* NiAs-type PtSn: MACE-MPA-0 (a learned potential that was trained on PBE), at its own relaxed structure and not DFT's volume 20.9 Å³ per atom [measured: volume = 19.91 Å³/atom (diffraction)]
* 3R-LaCuO2: vdW-DF-cx volume 17.8 Å³ per atom [measured: volume = 18.10 Å³/atom (diffraction)]
* orthorhombic O6 Sr1 Ta2 (Pnma): rev-vdW-DF2 volume 13.2 Å³ per atom [measured: volume = 13.12 Å³/atom (diffraction)]
* CuHg(SeO3)2 (P21/c): r2SCAN volume 14.8 Å³ per atom [measured: volume = 14.51 Å³/atom (293 K, diffraction)]
* triclinic Fe1 Ge1 H6 O6 (P1): B3LYP volume 7.9 Å³ per atom
* half-Heusler HfNiSn: vdW-DF-cx volume 18.4 Å³ per atom [measured: volume = 18.76 Å³/atom (diffraction)]
* B2 MgAg: r2SCAN volume 17.9 Å³ per atom [measured: volume = 18.00 Å³/atom (diffraction)]
* CsCl-type TmCd (Pm-3m): r2SCAN+rVV10 volume 24.3 Å³ per atom [measured: volume = 24.21 Å³/atom (diffraction)]
* HgCdSBr (Cmmm): OFR2 volume 26.7 Å³ per atom
* cubic Y2O3 (Ia-3): r2SCAN, at 300 K with vibrations volume 15.1 Å³ per atom [measured: volume = 14.87 Å³/atom (diffraction)]
* monoclinic B3 Ca5 F1 O9 (Cm): PBE+D3 volume 12.6 Å³ per atom [measured: volume = 12.59 Å³/atom (diffraction)]
* cubic O8 Te3 Zr1 (Ia-3): RPBE volume 17.7 Å³ per atom [measured: volume = 15.06 Å³/atom (293 K, diffraction)]
* β-AgI (P6_3mc): revPBE+D3 volume 34.0 Å³ per atom [measured: volume = 34.03 Å³/atom (diffraction)]
* orthorhombic Ru2Si3: revPBE+D3 volume 13.3 Å³ per atom [measured: volume = 13.45 Å³/atom (diffraction)]
* hcp Tm (P6_3/mmc): HSEsol volume 30.0 Å³ per atom [measured: volume = 30.10 Å³/atom (diffraction)]
* zircon-type HoVO4: rev-vdW-DF2 volume 13.2 Å³ per atom [measured: volume = 13.30 Å³/atom (diffraction)]